First-principles data

Calculations on Cs2NaInH6 [Fm-3m] with G0W0 with the Bethe-Salpeter equation (from r2SCAN) yield a G0W0-BSE energy of the first direct exciton of 3.28 eV and a calculated exciton binding energy included in the optical gap of 0.40 eV.
Calculations on Cs<sub>3</sub>S<sub>3</sub>Sb [P2<sub>1</sub>3] (gap: HSE06, wavelength: 589, thickness: 500) with an independent-particle absorption spectrum (r2SCAN+rVV10, shifted to HSE06's gap) yield a spread of the absorption onset energy E<sub>onset</sub> between polarisations of 0.00 eV, an absorption coefficient at 589 nm of 0.00 per μm and a birefringence at 589 nm of 0.000.
With DFT (r2SCAN), we obtain for N<sub>2</sub>RbRe [Cmce] a shear modulus of 16 GPa and a Young's modulus of elasticity of 43 GPa.
Calculations on InMo3S3 [P63/m] with DFT (r2SCAN) yield a mass density of 5.69 g cm⁻³, an energy above the convex hull of competing phases of 27 meV atom⁻¹ and an E<sub>coh</sub> per atom of 4.63 eV/atom.
With DFT (r2SCAN), we obtain for N<sub>2</sub>OSi<sub>2</sub> [C2/c] (nonmagnetic calculation) an average volume per atom of 8.0 A^3/atom. In the lab, N2OSi2 (Cmc21) shows a volume of 11.70 Å³/atom (diffraction).
Calculations on Ti3Os2Cu3 [P4/mmm] with DFT-PBE yield a mass density of 10.54 g cm⁻³, an energy above the convex hull of competing phases of 40 meV atom⁻¹, an E<sub>coh</sub> per atom of 5.77 eV/atom and an electronic DOS g(E<sub>F</sub>) of 0.59 per eV per atom.
With DFT (r2SCAN), we obtain for YPd2Bi [Fm-3m] a calculated energy band gap of 0.00 eV.
With r2SCAN+rVV10, we obtain for RbKTe [P4/nmm] a formation energy per atom of -1.19 eV/atom.
With r2SCAN+D4, we obtain for SbAsTe2Se [R3m] an average volume per atom of 28.8 A^3/atom.
With DFT (r2SCAN), we obtain for BaO<sub>3</sub>Sb [C2/m] an average volume per atom of 15.6 A^3/atom.
With DFT (r2SCAN), we obtain for BeMoO<sub>4</sub> [P6<sub>3</sub>] a magnetic moment of 0.00 Bohr magnetons per atom.
With r2SCAN+rVV10, we obtain for ClOYb [Pmmn] a mass density of 6.01 g cm⁻³, an energy above the convex hull of competing phases of 77 meV atom⁻¹ and an E<sub>coh</sub> per atom of 5.21 eV/atom.
With DFT-PBEsol, we obtain for PbSb2O6-type O<sub>6</sub>Sb<sub>2</sub>Sr [P-31m] a PBEsol temperature derivative of pressure at constant volume and 300 K of 1.51 MPa/K.
Calculations on BLiO<sub>2</sub> [Pna2<sub>1</sub>] with the Bethe-Salpeter equation (on r2SCAN's bands) yield a Bethe-Salpeter binding energy E<sub>b</sub> of the first singlet exciton of 1.429 eV, an energy offset ΔE of the lowest optically bright exciton from the lowest singlet state of 195 meV, an energy of the first non-dark singlet exciton relative to the lowest singlet of 195 meV and an energy of the lowest singlet exciton relative to the lowest triplet of 249.6 meV.
With r2SCAN+rVV10, we obtain for CaCl<sub>6</sub>Pd [R3] a magnetic moment of 0.00 Bohr magnetons per atom.
With constrained RPA (on r2SCAN's bands without spin), we obtain for perovskite KNiF3 [Pm-3m] (bands: r2scan) a cRPA Hubbard U for the frontier d bands of 8.8 eV, an on-site exchange interaction J of the frontier d bands in the constrained random-phase approximation of 0.79 eV, a frontier d-band interaction-to-bandwidth ratio U/W (cRPA) of 4.52 and a ratio (cost of electron transfer between two ions)/(orbital broadening by hopping) of 4.27.